{"formula": "cubic Si", "sg": "Ia-3, No. 206", "experiment": "a = 6.636 Å (Si-III (BC8), metastable, recovered to ambient pressure), density = 2.559 g/cm³ (Si-III (gamma), cubic, metastable, after pressure release)", "xc": "r²SCAN", "lattice parameter along the a axis [Å]": 6.648, "calculated density [g cm⁻³]": 2.540, "mean nearest-neighbor separation [Å]": 2.319, "average distance between Si and its 4 nearest neighbours [Å]": 2.375}
{"formula": "monoclinic AgMgSe2O6", "sg": "C2/m, No. 12", "case": "under uniaxial strain of +1.2% in the [100] direction", "xc": "r²SCAN", "lattice parameter along the a axis [Å]": 8.436, "lattice parameter b [Å]": 5.434, "c lattice constant [Å]": 6.457, "calculated density [g cm⁻³]": 4.342, "mean nearest-neighbor separation [Å]": 1.768, "shortest Mg–neighbor distance in the first coordination shell [Å]": 2.025}
{"formula": "BaPdGe3", "sg": "I4mm", "case": "-2% uniaxial strain along [110]", "experiment": "unstrained BaPdGe3 (I4mm): a = 4.551 Å (single crystal, single-crystal X-ray diffraction)", "xc": "r²SCAN", "lattice parameter along the a axis [Å]": 4.556, "c lattice constant [Å]": 10.43, "calculated density [g cm⁻³]": 7.085, "mean nearest-neighbor separation [Å]": 2.718, "shortest Ge–neighbor distance in the first coordination shell [Å]": 2.537, "largest Ge–ligand distance in the first coordination shell [Å]": 2.718}
{"formula": "In3GaSe2S2", "sg": "R3m", "case": "at 1.5 GPa", "xc": "r²SCAN+D3(BJ)", "lattice parameter along the a axis [Å]": 3.840, "c lattice constant [Å]": 47.84, "calculated density [g cm⁻³]": 5.187, "mean nearest-neighbor separation [Å]": 2.523, "shortest Ga–neighbor distance in the first coordination shell [Å]": 2.477, "largest Ga–ligand distance in the first coordination shell [Å]": 2.598}